First-principles data

Task: estimate the HSEsol result for a P atom occupying an O lattice site (next to 2 Ta) in Ba2 O6 Sc1 Ta1 [Amm2] (sublattice concentration 1/18).
Answer: calculated widest gap near the Fermi level 1.259 eV, calculated gap between filled and empty levels 0.000 eV, net spin moment of the cell 1 μB and largest spin moment on one atom 0.354 μB
In the lab, undoped Ba2 O6 Sc1 Ta1 (Fm-3m) shows a band gap of 4.66 eV (powder, diffuse reflectance).

Task: estimate the optB86b-vdW result for a neutral S-on-P antisite defect in K1 Li2 P1 S4 [I-42m] (supercell of 32 atoms).
Answer: calculated widest gap near the Fermi level 1.049 eV and calculated gap between filled and empty levels 0.000 eV

Task: estimate the DFT-HSE06 result for F8 Mn3 Ni1 [P2/m].
Answer: calculated widest gap near the Fermi level 4.288 eV, calculated gap between filled and empty levels 4.288 eV and largest spin moment on one atom 4.639 μB

Q: What does DFT-PBEsol give for a neutral Ge self-interstitial in Br6 Cs1 Ge2 Rb1 [Pm] (supercell of 30 atoms)?
A: The calculated widest gap near the Fermi level is 1.716 eV and the calculated gap between filled and empty levels is 1.716 eV.